{"compound": "Ca7Mg6", "space_group": "No. 191", "method": "DFT (r2SCAN)", "formation energy per atom [eV/atom]": -0.03}
{"compound": "PbAl2O4", "space_group": "P63", "method": "DFT (PBE)", "formation energy per atom [eV/atom]": -2.44}
{"compound": "FeLu6Pb2", "space_group": "No. 189", "method": "DFT (r2SCAN)", "formation energy per atom [eV/atom]": -0.33}
{"compound": "GaO5PZn", "space_group": "No. 12", "method": "DFT (r2SCAN)", "formation energy per atom [eV/atom]": -2.15}
{"compound": "B7Se3", "space_group": "C2/m", "method": "r2SCAN+rVV10", "formation energy per atom [eV/atom]": -0.20}
{"compound": "BiCdKO4", "space_group": "No. 10", "system": "no spin", "method": "r2SCAN+rVV10", "formation energy per atom [eV/atom]": -1.21}
{"compound": "Na2SiS3", "space_group": "Cc", "method": "r2SCAN+rVV10", "formation energy per atom [eV/atom]": -1.12}
{"compound": "Pt7Sc14Sm12", "space_group": "No. 202", "method": "DFT (r2SCAN)", "formation energy per atom [eV/atom]": -0.61}
{"compound": "stannite Cu2SiTe4Zn", "space_group": "No. 121", "method": "DFT (r2SCAN)", "formation energy per atom [eV/atom]": -0.23}
{"compound": "orthorhombic LaFeO3", "space_group": "Pnma", "method": "r2SCAN+U", "formation energy per atom [eV/atom]": -2.85, "measured": "formation enthalpy = -1351 kJ/mol, or -2.801 eV/atom (compiled experimental thermochemistry)"}
{"compound": "Li2PaSe3", "space_group": "No. 71", "method": "r2SCAN+rVV10", "formation energy per atom [eV/atom]": -1.54}
{"compound": "B2NiZr", "space_group": "No. 62", "method": "DFT (r2SCAN)", "formation energy per atom [eV/atom]": -0.76}
{"compound": "BaO6PbU", "space_group": "No. 63", "method": "DFT (r2SCAN)", "formation energy per atom [eV/atom]": -2.46}
{"compound": "BBeLiO3", "space_group": "No. 2", "method": "DFT (r2SCAN)", "formation energy per atom [eV/atom]": -2.69}
{"compound": "Ba2AgFeO4", "space_group": "P4/mmm", "method": "DFT (r2SCAN)", "formation energy per atom [eV/atom]": -2.06}
{"compound": "Be2PdPt", "space_group": "No. 139", "method": "DFT (r2SCAN)", "formation energy per atom [eV/atom]": -0.69}
{"compound": "AlAs2Na3", "space_group": "No. 72", "method": "DFT (r2SCAN)", "formation energy per atom [eV/atom]": -0.66}
{"compound": "As2Ni3PSc3", "space_group": "No. 189", "method": "DFT (PBE)", "formation energy per atom [eV/atom]": -1.04}
{"compound": "Pt5SiTh", "space_group": "No. 166", "method": "DFT (r2SCAN)", "formation energy per atom [eV/atom]": -0.84}
{"compound": "AgF6KRb2", "space_group": "No. 87", "method": "DFT (r2SCAN)", "formation energy per atom [eV/atom]": -2.34}
{"compound": "KS5Ta", "space_group": "No. 4", "method": "r2SCAN+rVV10", "formation energy per atom [eV/atom]": -0.81}
{"compound": "chalcopyrite AgAlS2", "space_group": "I-42d", "method": "r2SCANh", "formation energy per atom [eV/atom]": -0.95}
{"compound": "As2GdK3S8", "space_group": "No. 15", "method": "r2SCAN+rVV10", "formation energy per atom [eV/atom]": -1.08}
{"compound": "BeMnO4Rb2", "space_group": "No. 5", "method": "DFT (PBE)", "formation energy per atom [eV/atom]": -1.79}